A (11-20) slab of FeNi [P-6m2] (film thickness 8.8 Å) was studied in vdW-DF-C09 (remark: doubtful: it includes the strain energy of another functional's geometry), where its surface formation energy equals 3.08 J/m^2. A (100) slab of CeRuPO [P4/nmm] (film thickness 4.0 Å) was studied in DFT (PBEsol), where its vacuum work function equals 4.24 eV. Y<sub>3</sub>In<sub>3</sub>Al<sub>2</sub>N<sub>8</sub> [Cm] was studied in revPBE (remark: doubtful: it includes the strain energy of another functional's geometry), where its E<sub>f</sub> equals -0.51 eV/atom. Within DFT-LDA, SnGe<sub>2</sub>SeTe<sub>2</sub> [P3m1] (remark: without LO-TO splitting) is found to have an ω<sub>max</sub>(Γ) of 178 cm-1. hafnium(III) nitride [P6<sub>3</sub>/mmc] was studied in DFT (PBE) (remark: doubtful), where its average v<sub>F</sub> equals 5.373 10⁵ m/s. A neutral hydrogen interstitial in NiAs-type SnCu (copper-rich, 32 atoms/cell) was studied in r2SCAN meta-GGA (remark: doubtful: it includes the strain energy of another functional's geometry), where its E<sub>f</sub> equals 0.95 eV. In the lab, SnO2 (rutile, P42/mnm) shows an ionisation energy of 8.5 eV. A (110) slab of tetragonal rutile tin(IV) oxide (film thickness 10.1 Å) was studied in DFT (PBEsol), where its ionization potential (IP) equals 7.30 eV. Within HSE06@PBE, HfSnPt2S8 [C2/m] is found to have a computed band gap of 1.22 eV. Tellurium-site bromine (site 1 of 6) in Bi<sub>3</sub>SbTe<sub>6</sub> [Cm] (substituted fraction x = 1/18) was studied in PET-OMat-S+D3(BJ) (machine-learned potential), where its ΔE<sub>sub</sub> equals -0.73 eV. Within PBE+D3(BJ), a free-standing 2D crystal of SnPtS<sub>2</sub>Se<sub>2</sub> [C2/m] (N = 2 layers) is found to have a conduction band minimum below the vacuum level of 4.93 eV. Within DFT (PBE), TiRuO<sub>4</sub> [Cmmm] is found to have a unit-cell edge length a of 6.550 angstrom, a b lattice parameter of 6.664 angstrom, a unit-cell parameter c of 2.971 angstrom, a D<sub>calc</sub> of 5.454 g/cm^3, an average distance from each atom to its closest neighbor of 1.972 angstrom and a mean nearest-neighbour (NN) distance of ruthenium for a coordination number of 6 of 1.993 angstrom. Experimentally, KH (Fm-3m) has a volume of 23.15 Å³/atom (diffraction). Within DFT (PBEsol), B1 potassium hydride is found to have a volume of 22.0 Å3/atom.